Calculated properties

HfTiO₄ (hafnium titanate) (P4/mmm, No. 123), using the HfZrO₄ cell parameters; PBE0; theoretical electronic band gap 3.31 eV [experiment: HfTiO4 (orthorhombic, Pbcn): optical gap = 3.42 eV (film, as deposited, indirect allowed transition, XPS Hf:Ti 0.48:0.52, optical absorption)]
GeSiO4 (I-4), -2% biaxial strain in the (001) plane; rSCAN; theoretical electronic band gap 5.22 eV
YLuSi2O7 (C2/c); DFT-HSE06; theoretical electronic band gap 6.55 eV
ScGaO₃ (R32, No. 155), using the InGaO₃ cell parameters; DFT-PBE; theoretical electronic band gap 3.14 eV
Sr₂TeCl₂ (Ibam, No. 72); DFT (LDA); theoretical electronic band gap 2.28 eV
Co₂ZrSi₂ (I4/mmm, No. 139), (001) in-plane biaxial strain of +2%, no out-of-plane cell relaxation; DFT-PBE; theoretical electronic band gap 0.00 eV
LiAuO (Fddd, No. 70), uniaxial ε_[100] = -2.25%, ε⊥ = 0; HSE06@PBE; theoretical electronic band gap 1.25 eV
InScZnO₄ (R3m, No. 160), ε_biax = -1% in the (0001) plane; DFT (LDA); theoretical electronic band gap 1.91 eV
HfPtS₄ (P2/m, No. 10), ε_biax = -1% in the (100) plane; optB88-vdW; theoretical electronic band gap 0.71 eV
SnP₃ (tin triphosphide) (R3̄m, No. 166), +3% uniaxial deformation along [0001]; DFT-PBE; theoretical electronic band gap 0.00 eV
wurtzite cadmium selenide; HSE06@PBE; theoretical electronic band gap 1.29 eV [experiment: band gap = 1.7 eV (bulk)]
Na2H8AsPO10 (Pm); HSE06@PBE; theoretical electronic band gap 6.38 eV
NbRuIrCo (Pmmm, No. 47); DFT-r2SCAN; theoretical electronic band gap 0.00 eV
Mo₂Se₃Te (P3m1, No. 156), ε_biax = +0.8% in the (0001) plane; HSE06@PBE; theoretical electronic band gap 1.09 eV [experiment: Mo2Se3Te (alloy, P63/mmc): optical gap = 1.42 eV (1 layer, photoluminescence peak)]
InGa₂N₃ (P3m1, No. 156); DFT-PBE; theoretical electronic band gap 0.25 eV
LiH₂N (Fddd, No. 70); HSE06@PBE; theoretical electronic band gap 4.96 eV